{"compound": "AlBe2AgTe4", "space_group": "I-42m", "method": "hybrid DFT (HSE06)", "computed band gap [eV]": 2.4}
{"compound": "CaLi4As2", "space_group": "R-3m", "method": "r²SCAN+rVV10", "density [g/cm³]": 2.91, "energy above competing phases [meV/atom]": 7, "cohesive energy [eV/atom]": 3.11}
{"compound": "BeLiB5As", "space_group": "Cmce", "method": "r²SCAN+rVV10", "net magnetic moment [μB/atom]": 0.0}
{"compound": "Zr5CTe3", "space_group": "Pnma", "method": "DFT (PBEsol)", "volume [Å³/atom]": 22}
{"compound": "Eu4Hf13N21", "space_group": "P3", "method": "DFT (r2SCAN)", "formation energy [eV/atom]": -1.7}
{"compound": "NiThO", "space_group": "P4/mmm", "method": "DFT (r2SCAN)", "formation energy [eV/atom]": -2.0}
{"compound": "ZrLuKO4", "space_group": "P-421m", "method": "DFT (r2SCAN)", "mean surface energy of the equilibrium shape [J/m²]": 0.59, "share of the equilibrium shape on its main form of face [%]": 62, "flatness of the equilibrium shape": 3.29, "elongation of the equilibrium shape": 1, "sphericity of the equilibrium shape": 0.72, "formation energy of a 5 nm particle [eV per atom]": -3.226}
{"compound": "ordered Ti3In0.5Ga0.5", "space_group": "P-6m2", "method": "DFT (r2SCAN)", "shear modulus [GPa]": 36, "Young's modulus [GPa]": 98}
{"compound": "RuBa2H6", "space_group": "Fm-3m", "method": "r²SCAN+rVV10", "net magnetic moment [μB/atom]": 0.0}
{"compound": "CuN2O6", "space_group": "R-3", "method": "r²SCAN+U+rVV10", "volume [Å³/atom]": 13, "experiment": "CuN2O6 (Pmn21): volume 12.92 Å³/atom (diffraction)"}
{"compound": "Rh4Al2O9(0001)", "space_group": "P-3c1", "method": "DFT (r2SCAN)", "ionization energy [eV]": 5.1}
{"compound": "CuNi2Ta", "space_group": "C2/m", "method": "DFT (r2SCAN)", "formation energy [eV/atom]": -0.2}